GW (G0W0@PBE) run on YInGa₂O₆ (No. 164) finished: theoretical lowest direct band-gap energy E_dir = 3.718 eV
DFT-PBEsol run on Au₃AgCu₄Sn₄ (No. 38) finished: mean density of states in a window of roughly ±0.4 eV centred on EF = 0.317 states/eV per atom
BLYP run on SrZrN₂ (No. 166), -2.4% biaxial strain in the (0001) plane finished: E(ε) − E(0) = 19.66 meV per atom, average of the two in-plane principal stresses (tension taken as positive) = -8.937 GPa
DFT-PBEsol run on VWSe₄, two-dimensional (2D) nanosheet, +2% biaxial strain in its plane finished: electron work function = 5.43 eV
SevenNet-0 (machine-learned potential) run on LaTaO4 (P-4m2) finished: V/N = 12.5 Å^3/atom [experimental value: LaTaO4 (Cmc21): volume = 13.70 Å³/atom (diffraction)]
HSE06@PBE run on AlGaB₄N₆ (No. 6) finished: theoretical lowest direct band-gap energy E_dir = 4.275 eV
rev-vdW-DF2 run on GeBi₄Te₇ (No. 164), +3.6% uniaxial strain along [11-20] (remark: doubtful: the gap is so narrow that the bands may be inverted) finished: directional harmonic mean hole mass ⟨1/mh*⟩⁻¹ = 0.080 m_0
optB88-vdW run on Hf₂CN (No. 166) (remark: doubtful: it includes the strain energy of another functional's geometry) finished: formation energy = -1.69 eV atom⁻¹
DFT-PBEsol run on SrPbTi₂O₆ (No. 121), +1% biaxial strain in the (001) plane finished: E(ε) − E(0) = 2.120 meV per atom, average of the two in-plane principal stresses (tension taken as positive) = 3.114 GPa
DFT-PBEsol run on Li₂BiNbO₆ (No. 146), -1% biaxial strain in the (0001) plane finished: E(ε) − E(0) = 1.701 meV per atom, average of the two in-plane principal stresses (tension taken as positive) = -2.127 GPa
PET-MAD-S 1.6 (machine-learned potential) run on Si₃Ge₂Sn (No. 156) finished: elastic stiffness coefficient c44 = 35.18 GPa, ν (Hill average) = 0.257, empirically estimated Vickers hardness = 6.052 GPa, aggregate compressional wave velocity VP = 5.442 km/s, aggregate shear-wave velocity VS = 3.111 km/s, Debye temperature from elastic constants = 360.5 K
PBE+D3(BJ) run on W₃MoS₈ (No. 187), -1.5% biaxial strain in the (0001) plane finished: static dielectric constant = 11.9
HSE06@PBE run on SrCd₂F₆ (No. 164) finished: theoretical band gap = 5.79 eV
PET-OMAD-S (machine-learned potential) run on YCu₆Al₆ (No. 71) finished: formation energy = -0.37 eV atom⁻¹
DFT-PBEsol run on Pt₃NiGeSi₃ (No. 6), at 5 GPa finished: V/N = 14.1 Å^3/atom
DFT-PBE run on W2Se3S, sheet, +1% uniaxial strain along a shortest lattice vector finished: electron affinity χ = 3.68 eV